Formula  Space group  System  Functional  Volume [Å³ per atom]  expt.
rhombohedral CaZn3O4  R3m  -  PBE  14  -
Hf7CN6  R-3m  +2% biaxial strain in the (0001) plane  PET-OMat-S (machine-learned potential)  12  -
orthorhombic CaHgF4  Cmmm  -  PBEsol  16  -
tetragonal Co5SiC2  I4/mcm  -  PBE  9  -
tetragonal Pb2TiRuO6  P4/mmm  -  MACE-MPA-0 (machine-learned potential)  13  -
trigonal CdZnO2  P3m1  -1% biaxial strain parallel to (0001)  SCAN  14  -
tetragonal SrSnO2  P4mm  -  rVV10  18  -
rhombohedral TiTaN2  R-3m  -  PET-OMAD-S (machine-learned potential)  10  -
γ-copper(I) bromide  F-43m  +1% biaxial strain parallel to (111)  r2SCAN  23  unstrained CuBr (F-43m): volume = 23.03 Å³/atom (diffraction)
rhombohedral TiNbCP  R3m  -  PET-OMat-S (machine-learned potential)  13  -
orthorhombic Nb3W3Zn4  Amm2  -  PET-OMat-S (machine-learned potential)  16  -
cubic boron phosphide (BP)  Fm-3m  -  PBEsol  10  BP (F-43m): volume = 11.77 Å³/atom (diffraction)